Computed values

Formula	Symmetry	Case	Functional	Average volume per atom [Å3/atom]	experiment
KNaThIn2Pb3	Pmm2	-	r²SCAN	29.5	-
InHf2S4	Cmcm	-	r²SCAN	21.3	-
Ni$_{2}$ScY	Amm2	-	r²SCAN	18.2	-
WNb$_{2}$Ti$_{4}$Sb	I4/mmm	-	r²SCAN	17.3	-
MoBi$_{23}$As$_{8}$Se$_{24}$	Cm	-	r²SCAN+rVV10	29.2	-
CuZnSe2	R3m	-	optB86b-vdW	21.6	-
Cs$_{2}$WO$_{3}$F$_{4}$	Cc	-	r²SCAN+rVV10	17.5	-
CuGeO$_{3}$	P2$_{1}$/c	-	r²SCAN+U	10.2	CuGeO3 (Pmma): volume = 11.98 Å³/atom (diffraction)
Cu$_{3}$Ba$_{4}$O$_{7}$	P4$_{2}$/mmc	-	r²SCAN+U	17.1	-
TcTa$_{6}$GaLa$_{8}$O$_{32}$	P1	-	r²SCANh	13.5	-
Cs2HfSBr4	P4/mmm	-	r²SCAN+rVV10	36.5	-
KHgAs	P63/mmc	-	r²SCAN+rVV10	29.0	volume = 29.24 Å³/atom (diffraction)
ordered Hg$_{0.25}$Zn$_{0.75}$S	I$\bar{4}$2m	-	r²SCAN	21.0	-
Mg$_{2}$BaLi$_{2}$GeTe$_{2}$	R$\bar{3}$m	-	r²SCAN+rVV10	27.0	-
Bi$_{2}$Rh	P2$_{1}$/c	-	r²SCAN+rVV10	24.5	volume = 24.14 Å³/atom (diffraction)
W$_{2}$Tl$_{6}$TeO$_{18}$	P3	-	r²SCAN+rVV10	13.2	-
ZrY$_{3}$N$_{4}$	Cmmm	-	r²SCAN+rVV10	13.7	-
Cr$_{3}$Sc$_{2}$N$_{6}$	P6$_{3}$/mcm	-	r²SCAN	9.6	-
Mo$_{36}$N$_{19}$	C2/m	-	r²SCAN	11.9	-
NaGa2Hf2N5	P63mc	-	r²SCAN	12.2	-
4H-InAs	P63mc	-	r²SCAN+rVV10	28.1	InAs (F-43m): volume = 27.79 Å³/atom (diffraction)
NaLiLa6Co4Zn2B4	P4mm	no spin	r²SCAN+rVV10	20.8	-
CuV2O6	C2/c	-	r²SCAN+U	13.1	-
alpha-La$_{2}$S$_{3}$	-	-	r²SCAN	25.3	volume = 25.78 Å³/atom (diffraction)